compound & space group & functional & remark & bulk modulus K [GPa] & experimental value \\
\hline
ZrHfH2 & Pmm2, No. 25 & PET-OMat-S (machine-learned potential) & - & 117 & - \\
calcite-type GaBO3 & - & r²SCAN & - & 215 & - \\
cubic perovskite SrMnO3 & - & GGA-PBEsol & - & 190 & SrMnO3 (4-layer polytype, P63/mmc): bulk modulus 136 GPa (powder, compression in nitrogen medium to 40 GPa) \\
Mn2PCl & R-3m & SevenNet-0 (machine-learned potential) & not the ground state & 63 & - \\